Computed values

Within PBE+D3(BJ), selenium-site bismuth (Bi<sub>Se</sub>) in beta-indium(II) selenide (1/16 substitution) is found to have a unit-cell edge length a of 4.034 Å and a relative change in mean atomic volume of 1.514 %.
Li4BaNaSi2 (Pmm2) was studied in PBE, where its unit-cell edge length a equals 4.549 Å, its unit-cell parameter b equals 6.403 Å and its unit-cell parameter c equals 6.316 Å.
Within PBEsol, Ru<sub>5</sub>NbTi<sub>4</sub> (P4/m) is found to have a unit-cell edge length a of 6.858 Å, a unit-cell parameter c of 3.062 Å, a theoretical density of 9.107 g/cc, a mean nearest-neighbour distance of 2.637 Å and a minimum distance between any two atoms of 2.631 Å.
Zinc-site indium (In<sub>Zn</sub>) (site 2 of 2) in Zn<sub>4</sub>CaSrP<sub>4</sub> (P-1) (1/12 substitution) was studied in r2SCAN, where its unit-cell edge length a equals 4.099 Å, its unit-cell parameter b equals 7.098 Å, its unit-cell parameter c equals 8.052 Å, its avg. dopant–NN distance (4 neighbors) equals 2.555 Å and its relative change in mean atomic volume equals 2.118 %.
Within PBE, HfTiSi2 (Pmc21) is found to have a unit-cell edge length a of 3.720 Å, a unit-cell parameter b of 5.144 Å, a unit-cell parameter c of 6.749 Å, a theoretical density of 7.265 g/cc, a mean nearest-neighbour distance of 2.539 Å and a minimum distance between any two atoms of 2.434 Å.
Within PBEsol, titanium(II) oxide (TiO) (P-62m) is found to have a unit-cell edge length a of 4.956 Å, a unit-cell parameter c of 2.838 Å, a theoretical density of 5.269 g/cc, a mean nearest-neighbour distance of 1.998 Å and a minimum distance between any two atoms of 1.957 Å. As measured, TiO (P-62m) has a = 4.994, c = 2.877 Å (single crystal, X-ray diffraction). As measured, TiO (NaCl structure, Fm-3m) has a density of 4.93 g/cm³ (about 16% of lattice sites vacant).
Ca<sub>6</sub>PBiCl<sub>6</sub> (P4/mmm) was studied in PBE, where its unit-cell edge length a equals 5.889 Å and its unit-cell parameter c equals 11.73 Å.
AgCoAs<sub>4</sub> (P2<sub>1</sub>/c) was studied in PBE, where its unit-cell edge length a equals 6.041 Å, its unit-cell parameter b equals 5.995 Å and its unit-cell parameter c equals 5.987 Å.
Indium-site tin (Sn<sub>In</sub>) (4-fold site) in In<sub>2</sub>CS (P3m1) (+1% biaxial strain in the (0001) plane (indexed on the ordered cell), 25% Sn doping) was studied in PBEsol, where its unit-cell edge length a equals 3.828 Å, its unit-cell parameter c equals 6.680 Å, its mean separation between the doped site and its nearest neighbour (NN) equals 2.175 Å and its relative change in mean atomic volume equals 1.417 %.
N substituting for O (site 1 of 6) in Mg3Al2O6 (R3m) (16.7% N) was studied in PBEsol, where its unit-cell edge length a equals 3.142 Å, its unit-cell parameter c equals 41.47 Å, its avg. dopant–NN distance (4 neighbors) equals 2.014 Å and its relative change in mean atomic volume equals 2.256 %.
Within PBE+D3(BJ), HfZrSnSe6 (P3m1) is found to have a unit-cell edge length a of 3.768 Å and a unit-cell parameter c of 18.18 Å.
Silicon-site antimony (Sb<sub>Si</sub>) (site 2 of 2) in ordered Ge<sub>0.25</sub>Si<sub>0.75</sub>O<sub>2</sub> (Cmmm) (1/6 substitution) was studied in PBEsol, where its unit-cell edge length a equals 6.132 Å, its unit-cell parameter b equals 6.245 Å, its unit-cell parameter c equals 5.628 Å, its avg. dopant–NN distance (6 neighbors) equals 2.040 Å and its relative change in mean atomic volume equals 8.968 %.
Lanthanum-site hafnium (Hf<sub>La</sub>) in rock-salt lanthanum monotelluride (1/16 substitution) was studied in PBE, where its unit-cell edge length a equals 6.446 Å, its avg. dopant–NN distance (6 neighbors) equals 3.044 Å and its relative change in mean atomic volume equals -1.915 %.
Gold-site gallium (Ga<sub>Au</sub>) in Cd<sub>3</sub>Au (Pm-3m) (1/8 substitution) was studied in PBEsol, where its unit-cell edge length a equals 4.249 Å, its avg. dopant–NN distance (12 neighbors) equals 3.026 Å and its relative change in mean atomic volume equals 1.083 %.
Within LDA, NbSi2C3 (P3m1) is found to have a unit-cell edge length a of 3.141 Å and a unit-cell parameter c of 16.02 Å.
Sulfur-site chlorine (Cl<sub>S</sub>) (next to 3 Sn) in MoSnS<sub>4</sub> (P-6m2) (6.25% Cl-doped) was studied in r²SCAN+D3(BJ), where its unit-cell edge length a equals 3.364 Å, its unit-cell parameter c equals 12.45 Å, its avg. dopant–NN distance (3 neighbors) equals 2.792 Å and its relative change in mean atomic volume equals 1.448 %.
Within PBE+D3(BJ), ordered Hf<sub>0.5</sub>Zr<sub>0.5</sub>Cl<sub>4</sub> (P-1) is found to have a unit-cell edge length a of 6.318 Å, a unit-cell parameter b of 7.396 Å, a unit-cell parameter c of 11.97 Å, a theoretical density of 3.352 g/cc, a mean nearest-neighbour distance of 2.386 Å and an average distance between Zr and its 6 nearest neighbours of 2.502 Å.
Sb substituting for Te in WSTe (P-6m2) (1 in 8) was studied in PBE+D3(BJ), where its unit-cell edge length a equals 3.280 Å, its unit-cell parameter c equals 13.06 Å, its avg. dopant–NN distance (3 neighbors) equals 2.771 Å and its relative change in mean atomic volume equals -0.834 %.
Niobium-site molybdenum (Mo<sub>Nb</sub>) in TiAl3-type Ga<sub>3</sub>Nb (6.25% Mo-doped) was studied in PBEsol, where its unit-cell edge length a equals 3.771 Å, its unit-cell parameter c equals 8.663 Å, its avg. dopant–NN distance (12 neighbors) equals 2.795 Å and its relative change in mean atomic volume equals -0.279 %.
Within PBE, tellurium-site iodine (I<sub>Te</sub>) in ordered Mg<sub>0.5</sub>Zn<sub>0.5</sub>Te (P-4m2) (1/16 substitution) is found to have a unit-cell edge length a of 4.516 Å, a unit-cell parameter c of 6.397 Å, an avg. dopant–NN distance (4 neighbors) of 3.017 Å and a relative change in mean atomic volume of 2.059 %.
dicopper sulfide (Cu<sub>2</sub>S) (I4<sub>1</sub>/amd) (biaxially strained by +0.75% in the (001) plane) was studied in PBEsol, where its unit-cell edge length a equals 6.906 Å and its unit-cell parameter c equals 3.723 Å.
Within PBEsol, TaWSi4 (C2/m) is found to have a unit-cell edge length a of 8.612 Å, a unit-cell parameter b of 3.231 Å, a unit-cell parameter c of 6.474 Å, a theoretical density of 9.488 g/cc, a mean nearest-neighbour distance of 2.632 Å and a β (conventional cell) of 112.0 °.
ordered MoS<sub>0.25</sub>Se<sub>1.75</sub> (P3m1) was studied in PBE+D3(BJ), where its unit-cell edge length a equals 3.261 Å and its unit-cell parameter c equals 25.29 Å.
Within PBEsol, Al<sub>2</sub>NP (R-3m) is found to have a unit-cell edge length a of 3.142 Å and a unit-cell parameter c of 16.58 Å.